GGA-PBEsol run on PtSnTe4, slab cut parallel to the (110) plane, t_film ≈ 11 Å, surface ∥ parent {100}_cubic finished: electron affinity = 4.79 eV
GGA-PBEsol run on karrooite (MgTi2O5) in Cmcm, (001) surface, 10.0 Å film finished: electron affinity = 3.85 eV
GGA-PBE run on trigonal Te in P3221, (0001) surface, 11.9 Å film finished: electron affinity = 4.97 eV; vs experimental value: Te (P3121): electron affinity = 4.6 eV
GGA-PBEsol run on Sc2Ge2S5, atomically thin sheet finished: electron affinity = 5.07 eV
GGA-PBE run on (11-20) AlGaNP surface in R3m, thickness t = 3.5 Å finished: electron affinity = 3.44 eV
PBE+D3(BJ) run on β-InSe, atomically thin sheet, 2-layer stack finished: electron affinity = 4.59 eV; vs experimental value: InSe (layered, R3m): electron affinity = 4.45 eV (few layers)
PBE+D3(BJ) run on zinc-blende CdSe in F-43m, (110) surface, 12.9 Å film finished: electron affinity = 4.45 eV; vs experimental value: CdSe (hexagonal, P63mc): electron affinity = 4.95 eV
r²SCAN run on (0001) InScO3 surface in R-3, thickness t = 9.6 Å finished: electron affinity = 3.07 eV
LDA run on (111) beta-PbF2 surface, thickness t = 3.4 Å finished: electron affinity = 3.59 eV
revTPSS run on Ga2TeSe in P63mc, atomically thin sheet, 3-layer stack (remark: doubtful) finished: electron affinity = 3.76 eV
GGA-PBEsol run on (110) double perovskite InAgCs2F6 surface in Fm-3m, thickness t = 9.6 Å finished: electron affinity = 3.94 eV
GGA-PBEsol run on (001) tetragonal NbLaO4 surface, thickness t = 5.8 Å finished: electron affinity = 2.63 eV
GGA-PBE run on (11-20) BeCdSeTe surface in P3m1, thickness t = 10.4 Å finished: electron affinity = 3.86 eV
GGA-PBE run on (010) GeSiN2O surface in Cc, thickness t = 11.3 Å finished: electron affinity = 4.08 eV
HSE run on (11-20) Ga5P4As surface in R3m, thickness t = 7.8 Å finished: electron affinity = 3.91 eV
RPBE+D3 run on (110) ZnLiN surface in F-43m, thickness t = 7.0 Å finished: electron affinity = 2.22 eV